First-principles data

When Sr2WO5 (space group C2) is calculated with LAK (remark: doubtful), the hole mass (harmonic mean over directions) is 3.118 m_e. We ran r2SCAN+SOC on the (101) facet of L10 CuAu (space group P4/mmm, no. 123) (11.1 Å film) (remark: doubtful: it includes the strain energy of another functional's geometry) and found that its surface energy is 1.16 J/m2. When CuYS2 (space group Pnma, no. 62) is calculated with HSE06, the lattice constant a is 13.45 Å, the lattice constant b is 3.963 Å, the lattice constant c is 6.257 Å, the density is 4.312 g/cm³, the mean distance to the nearest neighbour is 2.405 Å and the shortest distance between two atoms is 2.303 Å. Experiment gives CuYS2 (Pnma) a = 13.453, b = 3.981, c = 6.291 Å (diffraction, on the paper's own axes). We ran HSE06 on Hg substituting for Zn (site 2 of 3) in CsCdZn3As3 (space group Pmm2) (1 in 12) (remark: doubtful: it includes the strain energy of another functional's geometry) and found that its substitution energy is 0.78 eV. When Mn2Fe3Pt2Ni3 (space group P4mm) is calculated with PBEsol (remark: not the ground state), the density of states within about 0.4 eV of the Fermi level is 1.074 states/eV per atom, the spin polarisation near the Fermi level is -7.13 % and the largest spin moment on one atom is 2.731 μB. When the (010) surface of CsHgBrI2 (space group P21/m) (6.7 Å film) is calculated with HSE06, the electron affinity is 3.21 eV. When the (100) facet of AlCsTe2 (space group I4/mcm, no. 140) (13.5 Å film) is calculated with r2SCAN, the surface energy is 0.19 J/m2. We ran PBEsol on a Pt substitutional on Pd (Pt_{Pd}) (next to 12 Pd) in Pd3Co (space group P4/mmm, no. 123) (1 in 24) and found that its density of states within about 0.4 eV of the Fermi level is 1.165 states/eV per atom, its spin polarisation near the Fermi level is -40.50 %, its net spin moment of the cell is 23.09 μB and its largest spin moment on one atom is 2.070 μB. We ran r2SCAN on YSc3In2N6 (space group Pm) and found that its calculated widest gap near the Fermi level is 1.586 eV and its calculated gap between filled and empty levels is 1.586 eV. We ran BEEF-vdW on the (010) facet of orthogersdorffite (NiAsS) (5.6 Å film) (remark: doubtful: it includes the strain energy of another functional's geometry) and found that its surface energy is 0.70 J/m2. When the (11-20) surface of BaRh2Zn (space group R-3m) (11.1 Å film) is calculated with HSE06, the density of states within about 0.2 eV of the Fermi level is 0.334 states/eV per atom. When the (11-20) facet of Bi2La3S (space group P-3m1, no. 164) (6.7 Å film) is calculated with r2SCAN, the density of states within about 0.2 eV of the Fermi level is 0.405 states/eV per atom. When a neutral In-on-Zn antisite (site 2 of 2) in MgRh4Zn2In (space group P4/mmm) (32-atom cell) is calculated with HSE06, the density of states within about 0.4 eV of the Fermi level is 0.308 states/eV per atom. We ran HSEsol on the (10-11) facet of CrV4 (space group R-3m, no. 166) (6.9 Å film) and found that its work function is 3.71 eV. When Cu3MgSr2As4 (space group P-4m2, no. 115) is calculated with optB88-vdW, the density of states within about 0.4 eV of the Fermi level is 0.175 states/eV per atom. When a neutral Ni-on-Cu antisite defect (Ni_{Cu}) in Cu2AgNi (space group P4/mmm, no. 123) (32-atom cell) is calculated with HSE06, the density of states within about 0.4 eV of the Fermi level is 0.345 states/eV per atom.